HfCl4 in P2/c / PBE+D3(BJ) / V/N: 27.3 Å³ per atom [measured: volume = 27.35 Å³/atom (diffraction)]
BaSrTi2O6 in P4/mmm, on the lattice of BaSrZr2O6 / PBEsol / mean nearest-neighbour (NN) spacing: 2.235 Å / average of the 6 shortest interatomic distances from the Ti site: 2.081 Å
PdNiSi2 in Pmm2 / PBE (remark: doubtful: it includes the strain energy of another functional's geometry) / formation energy per atom: -0.42 eV/atom
DyCr4Fe2Ga6 in Immm / PBE / formation energy per atom: -0.13 eV/atom
GeSi2N4 in P21/m, +1.6% uniaxial strain along [001] / PBE / theoretical minimum direct energy gap: 3.456 eV
NiCuAl3 in P3m1 / PET-OMAD-S (machine-learned potential) / V/N: 13.9 Å³ per atom
L12 PtCu3 / LDA+SOC (remark: doubtful) / DOS at E_F: 0.474 states/eV per atom / mean carrier speed at the Fermi energy: 5.450 10⁵ m/s
Li2VF6 in P42/mnm / r²SCAN / maximum local spin moment: 0.970 Bohr magnetons
Si3N4 in Fd-3m, on the lattice of Ge3N4 / LDA / theoretical bandgap energy: 2.60 eV [measured: unstrained Si3N4 (amorphous): band gap = 5.0 eV (approximate value)]
Zr3Ge3N8 in R3 / SevenNet-0 (machine-learned potential) / formation energy per atom: -0.62 eV/atom
NiAuSn8 in C222, +2.4% biaxial strain in the (100) plane, other dimensions held / PBEsol / DOS near E_F (about ±0.2 eV): 0.421 states/eV per atom / strain-induced change in total energy: 11.76 meV/atom / average of the two in-plane principal stresses (tension taken as positive): 3.103 GPa
HfPtSe4 in P2/m / PBE+D3(BJ) / V/N: 22.4 Å³ per atom
8H-ZnS, +2.4% biaxial strain in the (0001) plane / PBEsol / direction-averaged hole mass m_h (harmonic mean): 0.369 m0 / strain-induced change in total energy: 9.970 meV/atom / average of the two in-plane principal stresses (tension taken as positive): 3.546 GPa [measured: unstrained ZnS (phase not stated): hole mass = 0.59 m_e]
ZrTiGe2 in P4/mmm / PBE / DOS near E_F (about ±0.2 eV): 0.297 states/eV per atom / G_H: 35.87 GPa / VRH Young's modulus: 96.87 GPa / ΔE (vs. P-6m2 phase): 42.48 meV/atom
Cs2CuInI6 in Fm-3m, at 4 GPa / r²SCAN / V/N: 35.1 Å³ per atom
Sn3SSeTe in P3m1 / r²SCAN / formation energy per atom: -0.35 eV/atom